* HgCd₇S₆Te₂ (space group No. 156), biaxially strained by +2% in the (0001) plane: PBE+D3(BJ) elastic strain energy 5.745 meV atom⁻¹, average in-plane normal stress (+ tensile, − compressive) 1.672 GPa
* MoPtS₄ (space group No. 12): r²SCAN (remark: doubtful: it includes the strain energy of another functional's geometry) formation energy per atom -0.4 eV per atom
* Pb2TeO5 (space group C2/c): GGA-PBE harmonic average of the effective mass of holes over crystal directions 1.391 m0
* Ga₄BAs₂Sb₃ (space group No. 160): vdW-DF-cx (remark: doubtful) average DOS within approximately ±0.2 eV of the Fermi level 0.029 states/eV per atom
* W2SeTe3 (space group P3m1): rev-vdW-DF2 theoretical density 9.503 g/cm^3, ⟨dNN⟩ 2.677 Å, lattice parameter a 3.476 Å, c 13.86 Å, mean W-site bond distance (CN = 6) 2.691 Å
* HfMoWTiO₈ (space group No. 6): GGA-PBEsol lattice parameter a 4.777 Å, unit cell dimension b 2.970 Å, c 9.584 Å, theoretical density 7.747 g/cm^3, ⟨dNN⟩ 1.976 Å, angle between the a and c axes of the conventional cell 91.36 deg
* NiHI (space group No. 194), -0.75% uniaxial strain parallel to [0001]: DFT-LDA calculated band gap 0.0 eV
* kesterite-type CZTS, +1.5% uniaxial strain parallel to [001]: GGA-PBEsol volume 20 Å3/atom [expt.: unstrained Cu2ZnSnS4 (I-4): volume = 20.02 Å³/atom (293 K, diffraction)]
* Gd₃NCl₆ (space group No. 2): PBE+U volume 25 Å3/atom
* CsCl-type LaAg (space group No. 221): GGA-PBEsol volume 26 Å3/atom [expt.: volume = 26.58 Å³/atom (diffraction)]
* Mo2SSeTe2 (space group P-6m2), P-6m2 order with 14% unlike pairs: r²SCAN (remark: doubtful: it includes the strain energy of another functional's geometry) formation energy per atom -0.5 eV per atom
* CoCu₃ (space group No. 67): PET-OMat-S (machine-learned potential) (remark: without LO-TO splitting) maximum zone-center phonon frequency (no LO-TO splitting) 277 cm-1